[r²SCAN] MgCd₂S₃ (P3̄m1, trigonal): a = 3.800 Å, lattice constant c = 9.327 Å, mass density = 4.915 g/cc, mean nearest-neighbor separation = 2.672 Å, d_min(Mg–first shell) = 2.631 Å, longest Mg bond length in the first coordination shell = 2.631 Å
[r²SCAN] Zr₂CoSi₂ (C2/m, monoclinic), +1.6% uniaxial strain parallel to [010]: a = 9.859 Å, lattice constant b = 3.932 Å, lattice constant c = 9.405 Å, mass density = 6.179 g/cc, mean nearest-neighbor separation = 2.469 Å, d_min(Co–first shell) = 2.270 Å
[HSE06] Na₃In₃SeS₅ (P31m, trigonal), at 0.5 GPa: a = 6.608 Å, lattice constant c = 6.811 Å, mass density = 4.209 g/cc, mean nearest-neighbor separation = 2.691 Å, d_min(Na–first shell) = 2.865 Å, longest Na bond length in the first coordination shell = 2.951 Å
[r²SCAN] Cs₃RbAu₂Sb₂ (Pm, monoclinic): a = 6.688 Å, lattice constant b = 7.247 Å, lattice constant c = 7.363 Å, mass density = 5.596 g/cc, mean nearest-neighbor separation = 3.168 Å, conventional unit-cell parameter β = 111.1 deg
[r²SCAN] SrMg (Pm3̄m, cubic): a = 4.197 Å, mass density = 2.514 g/cc, mean nearest-neighbor separation = 3.635 Å
[r²SCAN] Al₂O₃ (P6₃/mmc, hexagonal), at 4 GPa: a = 2.992 Å, lattice constant c = 11.44 Å, mass density = 3.818 g/cc, mean nearest-neighbor separation = 1.854 Å, d_min(Al–first shell) = 1.727 Å, longest Al bond length in the first coordination shell = 1.965 Å [experiment: Al2O3 (χ, P63/mmc) at ambient pressure: a = 5.63 Å, density = 3.35 g/cm³]
[r²SCAN] SC16 GaAs, biaxial ε∥ = +0.75%, (111) plane: a = 6.987 Å, mass density = 5.633 g/cc, mean nearest-neighbor separation = 2.417 Å, d_min(Ga–first shell) = 2.414 Å, longest Ga bond length in the first coordination shell = 2.527 Å, ε⊥ (normal to the (111) plane) = -0.397 % [experiment: unstrained GaAs (cubic, F-43m): density = 5.318 g/cm³ (300 K)]
[GGA-PBEsol] CsKCaH₄ (I4mm, tetragonal): a = 4.453 Å, lattice constant c = 14.70 Å, mass density = 2.462 g/cc, mean nearest-neighbor separation = 2.440 Å
[HSE06] Ba₂SiO₄ (P2₁/m, monoclinic): a = 5.845 Å, lattice constant b = 5.722 Å, lattice constant c = 7.792 Å, mass density = 4.799 g/cc, mean nearest-neighbor separation = 1.923 Å, conventional unit-cell parameter β = 103.1 deg [experiment: Ba2SiO4 (Pnma): density = 5.4 g/cm³]
[r²SCAN] Ag₂InSnSb₂ (R3m, rhombohedral): a = 4.968 Å, lattice constant c = 21.66 Å, mass density = 7.454 g/cc, mean nearest-neighbor separation = 2.855 Å, d_min(Ag–first shell) = 2.839 Å, longest Ag bond length in the first coordination shell = 2.995 Å
[r²SCAN] Mn₂FeRu (Pmm2, orthorhombic), at 4 GPa: a = 2.544 Å, lattice constant b = 3.973 Å, lattice constant c = 4.349 Å, mass density = 10.08 g/cc, mean nearest-neighbor separation = 2.448 Å, mean distance between the ruthenium site and the 12 closest atoms = 2.506 Å
[GGA-PBEsol] Zr₃FeRh₂ (P4/mmm, tetragonal): a = 3.211 Å, lattice constant c = 9.687 Å, mass density = 8.900 g/cc, mean nearest-neighbor separation = 2.765 Å
[r²SCAN] LiLuC₂O₆ (R3̄, rhombohedral): a = 4.798 Å, lattice constant c = 15.62 Å, mass density = 4.831 g/cc, mean nearest-neighbor separation = 1.469 Å, average distance between C and its 3 nearest neighbours = 1.285 Å
[r²SCAN] Mg₂PN₃ (Cmc2₁, orthorhombic), +0.5% uniaxial strain parallel to [001]: a = 9.713 Å, lattice constant b = 5.644 Å, lattice constant c = 4.731 Å, mass density = 3.114 g/cc, mean nearest-neighbor separation = 1.780 Å, d_min(P–first shell) = 1.617 Å [experiment: Mg2PN3 (Cmc21): a = 9.705 Å (powder X-ray diffraction, on the paper's own axes)]
[GGA-PBEsol] RbNaS (P4/nmm, tetragonal): a = 4.651 Å, lattice constant c = 7.541 Å, mass density = 2.861 g/cc, mean nearest-neighbor separation = 2.977 Å, d_min(Rb–first shell) = 3.315 Å, longest Rb bond length in the first coordination shell = 3.527 Å [experiment: a = 4.696, c = 7.559 Å (diffraction)]
[GGA-PBEsol] Pd₄Ni (C2/m, monoclinic): a = 4.697 Å, lattice constant b = 2.716 Å, lattice constant c = 10.98 Å, mass density = 11.60 g/cc, mean nearest-neighbor separation = 2.620 Å, average distance between Pd and its 12 nearest neighbours = 2.713 Å
[HSE06] LiRuF₆ (P312, trigonal), biaxial ε∥ = +3%, (112̄0) plane: a = 5.047 Å, lattice constant c = 4.796 Å, mass density = 3.568 g/cc, mean nearest-neighbor separation = 1.886 Å, d_min(Ru–first shell) = 1.853 Å, longest Ru bond length in the first coordination shell = 1.862 Å
[r²SCAN] Zr₂V₃Al (R3̄m, rhombohedral): a = 5.084 Å, lattice constant c = 13.58 Å, mass density = 5.938 g/cc, mean nearest-neighbor separation = 2.718 Å
[r²SCAN] In₃N₂As (Cm, monoclinic): a = 6.526 Å, lattice constant b = 11.40 Å, lattice constant c = 3.767 Å, mass density = 6.495 g/cc, mean nearest-neighbor separation = 2.243 Å, average distance between In and its 2 nearest neighbours = 2.193 Å
[r²SCAN] Mn₃Co₄Si (I4/mmm, tetragonal): a = 3.979 Å, lattice constant c = 11.30 Å, mass density = 7.959 g/cc, mean nearest-neighbor separation = 2.428 Å
[r²SCAN] Zn₂Si₂PAs₃ (C2, monoclinic), biaxial ε∥ = +2%, (001) plane: a = 12.36 Å, lattice constant b = 5.668 Å, lattice constant c = 5.478 Å, mass density = 4.306 g/cc, mean nearest-neighbor separation = 2.349 Å, d_min(P–first shell) = 2.296 Å
[GGA-PBEsol] Ge2STe (Cm): a = 7.136 Å, lattice constant b = 3.982 Å, lattice constant c = 6.801 Å, mass density = 5.552 g/cc, mean nearest-neighbor separation = 2.590 Å, conventional unit-cell parameter β = 109.3 deg
[r²SCAN] La₄Se₃SCl₄ (Pm, monoclinic): a = 7.600 Å, lattice constant b = 4.348 Å, lattice constant c = 9.114 Å, mass density = 5.329 g/cc, mean nearest-neighbor separation = 2.963 Å, conventional unit-cell parameter β = 90.22 deg
[r²SCAN] AlB₂N₃ (P6₃mc, hexagonal): a = 2.749 Å, lattice constant c = 13.59 Å, mass density = 3.385 g/cc, mean nearest-neighbor separation = 1.598 Å, d_min(Al–first shell) = 1.762 Å, longest Al bond length in the first coordination shell = 1.883 Å